DFT results

Crystal	Space group	Case	Functional	Remark	Result	lab value
tetragonal Ga2 Ge1 N4 Zn1	I$\bar{4}$	-	HSE06	-	computed band gap 2.87 eV	Ga2 Ge1 N4 Zn1 (alloy, P63mc): band gap 3.02 eV
orthorhombic Ca2 O3 Zn1	Pnma	-	r2SCAN	-	lowest optical phonon at the zone centre (negative if imaginary) 78.44 cm⁻¹	-
rhombohedral Al1 Ga2 In1 P4	R3m	-	SevenNet-0 (machine-learned potential)	-	volume 22.2 Å³/atom	-
SrCaBi2O6	R3	-2.25% biaxial strain in the (10-10) plane	PBEsol	without LO-TO splitting	highest zone-center phonon frequency 608 cm-1	-
rhombohedral Al3 As2 In2 Sb3	R3m	-1.5% biaxial strain in the (0001) plane	HSE06	without LO-TO splitting	highest zone-center phonon frequency 367 cm-1	-
triclinic Al2 Ca1 Se6 Zn2	P1	-	r2SCAN	-	lowest optical phonon at the zone centre (negative if imaginary) 55.25 cm⁻¹; mean electronic relative permittivity 5.270; long-wavelength refractive index (mean over directions) 2.296	-
orthorhombic Ba1 Ca1 Cd1 Sb2	Cmc2$_{1}$	-	SevenNet-0 (machine-learned potential)	without LO-TO splitting	highest zone-center phonon frequency 148 cm-1	-
rhombohedral Co3 Ru1 Y2	R$\bar{3}$m	-	HISS	-	density of states within about 0.2 eV of the Fermi level 0.232 states/eV per atom; spin polarisation near the Fermi level 64.50 %; largest spin moment on one atom 1.859 μB	-
tetragonal Au1 Ti7	P4/mmm	-	PET-OMAD-S (machine-learned potential)	doubtful: it relaxed to a cell whose proportions differ from the given one's by over 8%	volume 16.4 Å³/atom	-
tetragonal Ba4 Cl1 Sb1 Te2	I4/mmm	-	HSE06	-	volume 42.4 Å³/atom	-
monoclinic Ca1 Si1 Zn1	C2/m	-	r2SCAN	-	phonon-limited resistivity at 300 K 52.9 μΩ cm	-
1T-vanadium(IV) telluride	P$\bar{3}$m1	-	rVV10	-	lowest optical phonon at the zone centre (negative if imaginary) 97.94 cm⁻¹	-
tetragonal Al5 Co1 La1	P4/mmm	-	MACE-MPA-0 (machine-learned potential)	-	shear modulus (Hill average) 65.14 GPa; Young's modulus (Hill average) 157.2 GPa; elastic constant C11 180.5 GPa; elastic constant C12 39.69 GPa; elastic constant C13 44.00 GPa; elastic constant C33 186.7 GPa	-
trigonal Ca1 Cd2 O3	P$\bar{3}$m1	-	r2SCAN	-	density 6.480 g/cm³; mean distance to the nearest neighbour 2.369 Å; lattice constant a 3.378 Å; lattice constant c 8.115 Å; mean distance from the Ca site to its 6 nearest neighbours 2.366 Å	-
monoclinic Ge2 Nb1 Si2 Ti3	Pm	-	PBEsol	-	phonon-limited resistivity at 300 K 32.2 μΩ cm	-
M-yttrium orthotantalate	C2/c	+3% uniaxial strain along [100]	r2SCAN+SOC	-	volume 12.4 Å³/atom	unstrained YTaO4 (P2/c): volume 12.22 Å³/atom (diffraction)